Simulation summary

MgO, +2.25% [111] uniaxial strain; rSCAN; volume 9 Å³/atom [experimental value: unstrained MgO (Fm-3m): volume 9.34 Å³/atom (300 K, diffraction)]
AlPd2Ta (Cmmm); r2SCAN; volume 15 Å³/atom
Cu3PSe4 (P-43m); r2SCAN; volume 20 Å³/atom [experimental value: Cu3PSe4 (Pmn21): volume 20.39 Å³/atom (diffraction)]
AsCdCl6Tl (P312); r2SCAN; volume 30 Å³/atom